DFT results

Within LAK, tetragonal Be4 Cs1 P3 (P4/mmm) (ε_[100] = -1%, uniaxial) is found to have an elastic strain energy of 0.902 meV/atom and an axial stress under uniaxial loading (tensile positive) of -1.649 GPa.
tetragonal Be2 Cd1 Se4 Zn1 (I-4) was studied in HSE06+BSE, where its RI at 589 nm (incl. excitons) equals 2.796.
monoclinic Sc2O3 (ε_[001] = +1.5%, uniaxial) was studied in r2SCAN meta-GGA, where its d_max from O to its first coordination shell equals 2.547 Å and its mean strain normal to the load axis equals -0.380 %.
Within HSE06+D3, rhombohedral Cl3 Ge1 H4 N1 (R3) (at 2 GPa) is found to have a computed band-gap energy of 1.8 eV.
Within HSE06 hybrid DFT, tetragonal La1 Sc2 Zn1 (P4mm) is found to have a ΔEf of -0.1 eV atom⁻¹.
Within r2SCAN meta-GGA, tetragonal Ge2 Sn1 (I4_1/amd) is found to have an electronic DOS in a window of about ±0.2 eV centered on the Fermi energy of 0.044 states/eV per atom.
orthorhombic B1 Ga1 N1 P1 (Pmc2_1) (ε_[100] = -2.4%, uniaxial) was studied in r2SCAN meta-GGA, where its computed smallest direct gap equals 0.766 eV.
Within DFT (PBEsol), monoclinic Hg1 Se2 Zn1 (Cm) (ε_[001] = -1%, uniaxial) is found to have an average volume per atom of 25 A^3/atom.
Within vdW-DF-C09, tetragonal Ga1 O4 V1 (I-4) (at 4 GPa) is found to have a computed smallest direct gap of 3.338 eV.
Cu3Au-type PdCu3 was studied in HSE06 hybrid DFT (remark: doubtful: it includes the strain energy of another functional's geometry), where its ΔE relative to I4/mmm equals -9.01 meV/atom.
MgCdSTe (R3m) was studied in r2SCAN meta-GGA, where its ΔEf equals -1.0 eV atom⁻¹.
Within vdW-DF2, tetragonal As1 Cu1 In2 Se2 (I-4m2) is found to have a ΔEf of -0.4 eV atom⁻¹.
tetragonal K1 Li2 Se4 V1 (I-42m) was studied in DFT (PBEsol), where its bulk modulus equals 25 GPa.
In experiments on Mg1 O3 Zn2 (alloy, P63mc), the band gap is 3.99 eV (film, optical transmission). Within optB88-vdW, orthorhombic Mg1 O3 Zn2 (Imm2) is found to have a computed smallest direct gap of 1.628 eV.
Within PBEsol on HSE06 bands + spin-orbit coupling, tetragonal Hf1 Mg1 N2 (I4_1/amd) is found to have a directionally averaged electron mobility at 300 K of 480.4 cm² V⁻¹ s⁻¹, a μe in the basal plane at 300 K of 652.4 cm² V⁻¹ s⁻¹, an electron mobility μe in the c direction at 300 K of 136.3 cm² V⁻¹ s⁻¹, an electron mobility μe in the loading direction at T = 300 K of 652.4 cm² V⁻¹ s⁻¹ and an average electron mobility perpendicular to the stress at 300 K of 394.4 cm² V⁻¹ s⁻¹.
Within WC, rhombohedral Ag1 Au1 F6 (R-3) (remark: doubtful: it relaxed to a cell whose proportions differ from the given one's by over 8%) is found to have a ΔEf of -1.1 eV atom⁻¹.
Within DFT (PBEsol), tetragonal Mn1 Pr1 Si1 (P4/nmm) (lattice parameters set to PrRhSi values) is found to have a mean nearest-neighbour distance of 2.583 Å and an average distance from the Mn site to its 4 nearest neighbors of 2.373 Å.
NiSnF6 (R-3) (-2% uniaxial strain along [0001]) was studied in vdW-DF-C09 (remark: doubtful: it relaxed to a cell whose proportions differ from the given one's by over 8%), where its lowest optical phonon frequency at Γ (imaginary shown as negative) equals 146.2 1/cm.
Within r2SCAN+rVV10, trigonal S2 Se1 Te1 Zr2 (P3m1) is found to have an average volume per atom of 25 A^3/atom.
LiTi2Ir3 (P4/mmm) was studied in SevenNet-l3i5 (machine-learned potential), where its bulk modulus equals 233 GPa.
NaLi2MoF6 (R-3) (-1.5% uniaxial strain along [0001]) was studied in MACE-MPA-0 (machine-learned potential), where its average volume per atom equals 13 A^3/atom.
PtIr2Cu3 (P-6m2) (+2.25% biaxial strain in the (0001) plane) was studied in MACE-MPA-0 (machine-learned potential) (remark: without LO-TO splitting), where its highest optical phonon frequency at Γ equals 211 1/cm.
Within PET-OMat-S (machine-learned potential), tetragonal Ga1 Hf1 Ir2 (I4/mmm) is found to have an average volume per atom of 16 A^3/atom.
Within DFT-LDA, cubic N1 O2 (Im-3) (at 2 GPa) is found to have a computed smallest direct gap of 2.729 eV.